Calculated properties

Compound & Symmetry & Case & Method & Remark & Result & expt. \\
\hline
ice VIII (water) & I4₁/amd, tetragonal & - & PBE+D3(BJ) & - & directional harmonic mean hole mass ⟨1/m_h*⟩⁻¹ 3.528 mₑ & - \\
LiCdIn₂ & F4̄3m, cubic & - & DFT-PBEsol & - & formation energy -0.1 eV/atom & - \\
Nb2O5 & Pmmn & -2% uniaxial strain along [001] & CHGNet 0.3.0 (machine-learned potential) & - & lowest q = 0 optical phonon frequency ν_opt (minus sign if imaginary) 14.64 cm^-1 & - \\
tantalum phosphide (TaP) & P6̄m2, hexagonal & +2.4% biaxial strain in the (0001) plane & PET-OMat-S (machine-learned potential) & without LO-TO splitting & ω_max(Γ) 361 cm^-1 & unstrained TaP (non-centrosymmetric body-centred tetragonal (NbAs type), I41md): highest zone-centre phonon = 410.9 cm⁻¹ (single crystal, 300 K, polarized micro-Raman) \\
pyrite-type silica & Pa3̄, cubic & - & WC & - & computed minimum direct energy gap 4.267 eV & SiO2 (P42/mnm): optical gap = 8.75 eV (single crystal, 290 K, optical absorption threshold) \\
Co3O4 & Fd-3m & -3% biaxial strain in the (001) plane & DFT-PBE & - & largest local spin magnetic moment μ_spin 2.259 μ_B; average in-plane stress (σ_xx + σ_yy)/2 (tensile > 0) -9.221 GPa & unstrained Co3O4 (spinel, Fd-3m): ordered moment = 3.4 μB (for Co, neutron diffraction) \\
CuGaPCl & I2₁2₁2₁, orthorhombic & -1.5% biaxial strain in the (001) plane, other dimensions held & GLLB-SC & - & directional harmonic mean hole mass ⟨1/m_h*⟩⁻¹ 0.623 mₑ & - \\
GaAlO₃ & Pm3̄m, cubic & - & MACE-MPA-0 (machine-learned potential) & - & average volume per atom 10 Å³/atom & - \\
ordered W₀.₅Mo₀.₅O₃ & P2₁, monoclinic & - & DFT-PBE & doubtful & directional harmonic mean hole mass ⟨1/m_h*⟩⁻¹ 1.680 mₑ & - \\
ordered Ga₀.₆In₀.₄Sb & Imm2, orthorhombic & - & DFT-PBEsol & - & average volume per atom 31 Å³/atom & - \\
Sr3Zr2O7 & I4/mmm & - & rev-vdW-DF2 & doubtful: it includes the strain energy of another functional's geometry & formation energy -3.4 eV/atom & - \\
magnesium fluoride (MgF₂) & Imma, orthorhombic & started as Imma & HSE06@PBE & - & computed minimum direct energy gap 8.641 eV & MgF2 (P42/mnm): band gap = 12.4 eV (reflectance) \\